Computed values

Calculations on selenium (Se) in Pm3̄m with PET-OMAD-S (machine-learned potential) yield a mean atomic volume of 21.6 Å³/atom. Measurements on Se (P21/c) find a volume of 29.25 Å³/atom (150 K, diffraction).
Calculations on Ba3SrBiSb in Imm2 with SevenNet-0 (machine-learned potential) yield a mean atomic volume of 43.7 Å³/atom.
Calculations on MgCd₂Cl₆ in P3̄1m with r²SCAN+D3(BJ) yield a mean atomic volume of 23.8 Å³/atom.
Calculations on niobium monoxide (NbO) in Pm3̄m with DFT-r2SCAN yield a mean atomic volume of 12.5 Å³/atom. In experiments on it, the volume is 12.44 Å³/atom (diffraction).
With DFT (LDA), we obtain for PZT 50/50 (Pb₂ZrTiO₆) in Imm2 a mean atomic volume of 13.0 Å³/atom.
With PW91, we obtain for monoclinic silver orthovanadate a mean atomic volume of 15.1 Å³/atom. Experiment gives it a volume of 14.58 Å³/atom (100 K, diffraction).
With DFT-PBEsol, we obtain for BaSrCu4O4 in I-4m2 a mean atomic volume of 15.4 Å³/atom.
With DFT-PBEsol, we obtain for Cu2TlSe2 in I4/mmm a mean atomic volume of 20.2 Å³/atom.
With EAM (force field), we obtain for alpha-zirconium in P6₃/mmc a mean atomic volume of 23.4 Å³/atom. Experimentally, it has a volume of 23.28 Å³/atom (diffraction).
With RPBE, we obtain for SnPbSi₂Ge₄ in Cm a mean atomic volume of 27.7 Å³/atom.
With MACE-MPA-0 (machine-learned potential), we obtain for MnNiAlSi in F4̄3m a mean atomic volume of 11.4 Å³/atom.
Calculations on SnBiSbTe₄ in C2/m with PET-MAD-S 1.6 (machine-learned potential) yield a mean atomic volume of 32.4 Å³/atom.
Calculations on ScAlO3 in R3c with SevenNet-0 (machine-learned potential) yield a mean atomic volume of 10.1 Å³/atom. In experiments on ScAlO3 (Pnma), the volume is 9.30 Å³/atom (diffraction).
Calculations on orthorhombic nickel germanide with DFT-PBE yield a mean atomic volume of 13.7 Å³/atom. In the lab, NiGe (Pnma) shows a volume of 13.40 Å³/atom (diffraction).
Calculations on GeSb₂Se₄ in R3m with rev-vdW-DF2 yield a mean atomic volume of 26.0 Å³/atom.
With DFT-PBEsol, we obtain for TaTi₂NbO₈ in Pmmm (remark: doubtful) a mean atomic volume of 11.0 Å³/atom.
Calculations on Ge in P43212 with PET-OMAD-S (machine-learned potential) yield a mean atomic volume of 20.2 Å³/atom. Experiment gives Ge (P43212) a volume of 20.45 Å³/atom (diffraction).
With DFT-PBEsol, we obtain for scheelite zirconium germanate a mean atomic volume of 10.4 Å³/atom. When it is measured, the volume is 10.41 Å³/atom (diffraction).
With PET-OMAD-S (machine-learned potential), we obtain for Ta₂NbIr in Fm3̄m a mean atomic volume of 16.5 Å³/atom.
With PET-OMAD-S (machine-learned potential), we obtain for cubic SbNa₃ in Fm3̄m a mean atomic volume of 25.9 Å³/atom. As measured, SbNa3 (P63/mmc) has a volume of 29.48 Å³/atom (diffraction).
With DFT-PBEsol, we obtain for ordered Sc₀.₇₅Al₀.₂₅N in P4̄3m a mean atomic volume of 13.2 Å³/atom.
With MACE-MPA-0 (machine-learned potential), we obtain for KHg₂ in Imma a mean atomic volume of 34.5 Å³/atom. In experiments on it, the volume is 30.55 Å³/atom (diffraction).
With PET-OMat-S (machine-learned potential), we obtain for Sr₂Au₂AsBi in Amm2 a mean atomic volume of 28.2 Å³/atom.
With MACE-MPA-0+D3(BJ) (machine-learned potential), we obtain for La₂ScInO₆ in P2₁/c a mean atomic volume of 13.7 Å³/atom.